Simulation summary

## CuHgAlSe3 in Cm
SevenNet-l3i5 (machine-learned potential) results
lowest zone-centre optic mode frequency (negative when imaginary): 34.60 cm⁻¹

## fcc Rh
GFN1-xTB (tight binding) results
V/N: 14.2 Å3/atom
measured: volume 13.75 Å³/atom (diffraction)

## C8H8OSe2 in P-1, No. 2
r²SCAN+D3(BJ) results
hole effective mass (harmonic mean over directions): 2.232 mₑ

## Ga2TeSe in P-3m1, No. 164, P-3m1 order with 17% unlike pairs
MACE-MPA-0+D3(BJ) (machine-learned potential) results
bulk modulus B: 33 GPa

## MoFeO4Cl in P4/nmm, No. 129
rVV10 results
formation enthalpy: -1.71 eV/atom

## PtAgTlF6 in P312, No. 149
DD-r²SCANH results
calculated direct band gap: 5.087 eV

## AlInZn3S6 in R3, No. 146
DFT-HSE06 results
calculated direct band gap: 3.146 eV
hole effective mass (harmonic mean over directions): 0.722 mₑ

## Ni5Au3 in Cmmm
DFT-PBEsol results
formation enthalpy: 0.11 eV/atom